r2SCAN+rVV10 predicts that RaHBr in P4/nmm, No. 129 has a field gradient Vzz (Ra) of 5.24 ×10²¹ V/m², a field gradient's asymmetry (Ra) of 0.00, a field gradient Vzz (H) of -0.028 ×10²¹ V/m², a field gradient's asymmetry (H) of 0.00, a quadrupole coupling size (H) of 0.0019 MHz and a highest NQR line (H) of 0.0015 MHz.

r2SCAN+rVV10 gives Ba2ScGeS5 in Cmc21 a nearest neighbours (Ge–S) of 2.25 Å, a nearest neighbours (Sc–S) of 2.44 Å and a nearest neighbours (Ba–S) of 3.13 Å.

r2SCAN+rVV10 gives NiTi4Te8 in C2/m, No. 12 a mean Bader basin volume (Ni) of 12.8 Å³, a mean Bader basin volume (Ti) of 11.0 Å³ and a mean Bader basin volume (Te) of 32.6 Å³.

r2SCAN+U gives MgCrF5 in C2/c, No. 15 (remark: elastically unstable) an elastic constant (C46) of 21.6 GPa.

r2SCAN predicts that LaAu2AlGe in P4/nmm has a states at Fermi level with spin-orbit coupling of 0.34 per eV per atom.

r2SCAN+U predicts that Tutton salt Tl2Ni(SeO4)2·6H2O has a hole mass (at 19° from a) of 3.0 m_e, a hole mass (along b) of 7.3 m_e and a hole mass (at 19° from the normal to the ab plane) of 8.3 m_e.

r2SCAN gives Sr3In7Ga2 in Cmmm, No. 65 a width of hyperbolic range of 0.00 eV and a mean interband ε2 from 800 to 2500 nm of 38.

r2SCAN predicts that Np-237 Mossbauer data on Ag3NpF8 in I4/mmm, No. 139 has an isomer shift against NpAl2 (Np) of -14 mm/s.

r2SCAN+rVV10 predicts that Cs4ThO4 in C2/m, No. 12 has a mean electron effective mass of 0.69 electron masses.

r2SCAN gives NaAlP2O7 in P21/c a mean Bader basin volume (Na) of 8.6 Å³, a mean Bader basin volume (Al) of 3.2 Å³, a mean Bader basin volume (P) of 2.7 Å³ and a mean Bader basin volume (O) of 14.7 Å³.

r2SCAN+rVV10 gives La6RhP2S3 in C2/m, No. 12 a mean interband ε2 from 800 to 2500 nm of 17.

r2SCAN predicts that NiRh2Pt in I-4m2 has a mean interband ε2 from 800 to 2500 nm of 87.

r2SCAN+rVV10 predicts that RbCaPS4 in P21/m has a formation energy of -1.35 eV per atom.

r2SCAN predicts that MgZrAu2Ga2 in P-6m2, No. 187 has an electrons per atom (filled shells, Zr 4d) of 3.2, a band centre from the Fermi level (filled shells, Zr 4d) of -2.44 eV, an electrons per atom (filled shells, Au 5d) of 9.6, a band centre from the Fermi level (filled shells, Au 5d) of -5.25 eV, an electrons per atom (filled shells, Ga 4s) of 1.3 and a band centre from the Fermi level (filled shells, Ga 4s) of -6.96 eV.

r2SCAN shifted to the HSE06 gap+SOC gives YAg2BiS4 in P2/m, No. 10 a calculated onset above band gap of 0.86 eV, an onset of direct absorption at 10 per μm of 2.11 eV, a direct absorption at 589 nm of 9.1 per μm and an efficiency of an ideal solar cell 0.5 μm thick by direct absorption of 11.6 %.

r2SCAN gives Ba6PtIn2 in P21/c a states at Fermi level with spin-orbit coupling of 0.60 per eV per atom.

r2SCAN gives magnesium dititanate in Cmcm, No. 63 a formation energy of -3.17 eV per atom. As measured, it has a formation enthalpy of -2509 kJ/mol (298 K, NIST-JANAF thermochemical tables).

r2SCAN gives Ba2CaCu2CdO6 in P4/mmm, No. 123 a mean electron effective mass of 0.99 electron masses.

r2SCAN+rVV10 gives La2MgCoSb in P4/mmm, No. 123 a reflectance (450 nm) of 51 %, a reflectance (550 nm) of 45 %, a reflectance (633 nm) of 40 % and a reflectance (650 nm) of 39 %.

HSE06 predicts that CaRh2O6 in P-31m has a calculated band gap of 1.14 eV.

r2SCAN+rVV10 gives RbMg2Cl5 in Cmcm an electrons per atom (filled shells, Rb 4p) of 6.0, a band centre from the valence band top (filled shells, Rb 4p) of -8.29 eV, an electrons per atom (filled shells, Cl 3p) of 5.8 and a band centre from the valence band top (filled shells, Cl 3p) of -1.55 eV.

r2SCAN predicts that ScTiIrCu in F-43m has a states at the Fermi level of 0.89 per eV per atom.

r2SCAN predicts that Sc3FeB7 in Cmcm, No. 63 has an elastic constant (C11) of 443 GPa, an elastic constant (C12) of 80.9 GPa, an elastic constant (C13) of 72.2 GPa, an elastic constant (C22) of 398 GPa, an elastic constant (C23) of 87.2 GPa and an elastic constant (C33) of 486 GPa.

r2SCAN+rVV10 shifted to the HSE06 gap predicts that C10H12CoN2O8S2 in C2/c has a refractive index at long wavelengths of 1.64, an electronic permittivity of 2.71, a refractive index at 589 nm of 1.67, a birefringence at long wavelengths of 0.106, a birefringence at 589 nm of 0.115 and a Abbe number of 46.